According to PET-OMat-S+D3(BJ) (machine-learned potential), monoclinic Bi₄Sb₄S₆Te₅Se (#6) has a K0 of 31 GPa. According to PET-MAD-S 1.6 (machine-learned potential), orthorhombic TiTa₂Si₆ (#21) has a K0 of 155 GPa. According to PET-MAD-S 1.6 (machine-learned potential), diamond-cubic Ge (Fd-3m) has a K0 of 60 GPa. Measurements on Ge (Fd-3m) find a bulk modulus of 77 GPa (diamond structure, single crystal). At the PET-OMAD-S+D3(BJ) (machine-learned potential) level, cubic BAs (F-43m) shows a K0 of 140 GPa. Experiment gives it a bulk modulus of 148 GPa (zinc blende). At the PET-OMAD-S (machine-learned potential) level, Mg6Se2STe3 (P-62m) shows a K0 of 56 GPa. According to PET-MAD-S 1.6 (machine-learned potential), Sn2GeSi (Pmm2) has a K0 of 53 GPa. According to MACE-MPA-0 (machine-learned potential), rocksalt NaBr has a K0 of 19 GPa. In experiments on it, the bulk modulus is 19 GPa (cubic, 293 K, polycrystalline average calculated from single-crystal elastic data). According to EAM (force field), FeNi2 (P2/m) has a K0 of 281 GPa. According to PBE+D3(BJ), cubic perovskite KBiO3 (Pm-3m) has a K0 of 84 GPa. At the SevenNet-0 (machine-learned potential) level, rhombohedral Na₂TaNbO₆ (#146) shows a K0 of 111 GPa. At the MACE-MPA-0 (machine-learned potential) level, orthorhombic Pt₂CoNi₅ (#71) shows a K0 of 219 GPa. At the SevenNet-l3i5+D3(BJ) (machine-learned potential) level, In2GaSe2S (Cm) shows a K0 of 30 GPa. At the DFT-PBEsol level, orthorhombic Pb₂SSe (#31) shows a K0 of 53 GPa. According to PET-MAD-S 1.6 (machine-learned potential), orthorhombic CaCdZn (#46) has a K0 of 43 GPa. According to SevenNet-l3i5 (machine-learned potential), rhombohedral Li₂TaNbO₆ (#148) has a K0 of 138 GPa. According to SevenNet-l3i5 (machine-learned potential), monoclinic Sn₃Ge₇ (#8) has a K0 of 54 GPa.